{"formula": "Ga2S2Te", "sg": "I4_1md, no. 109", "xc": "HSE", "cell parameter a [angstrom]": 7.140, "unit cell dimension c [angstrom]": 10.25, "volumetric mass density [g/cm^3]": 4.208}
{"formula": "Bi2GeO5", "sg": "Cmc2_1, no. 36", "case": "+1.5% biaxial strain parallel to (001)", "xc": "r²SCAN", "cell parameter a [angstrom]": 15.97, "unit-cell parameter b [angstrom]": 5.604, "unit cell dimension c [angstrom]": 5.365, "volumetric mass density [g/cm^3]": 7.894, "mean nearest-neighbour distance [angstrom]": 1.964, "minimum distance from Ge to its nearest neighbors [angstrom]": 1.742, "lab value": "Bi2GeO5 (Cmc21): a = 15.667, b = 5.493, c = 5.376 Å (diffraction, on the paper's own axes)"}
{"formula": "FeSbSe", "sg": "P2_1/c, no. 14", "xc": "r²SCAN", "cell parameter a [angstrom]": 6.202, "unit-cell parameter b [angstrom]": 6.096, "unit cell dimension c [angstrom]": 6.210, "volumetric mass density [g/cm^3]": 7.909, "mean nearest-neighbour distance [angstrom]": 2.397, "β angle of the conventional unit cell [degrees]": 113.4, "lab value": "density = 7.65 g/cm³ (arsenopyrite type, 298 K, X-ray density)"}
{"formula": "Ta3Cu2", "sg": "I4/mmm", "xc": "r²SCAN", "cell parameter a [angstrom]": 3.259, "unit cell dimension c [angstrom]": 14.65, "volumetric mass density [g/cm^3]": 14.29, "mean nearest-neighbour distance [angstrom]": 2.677}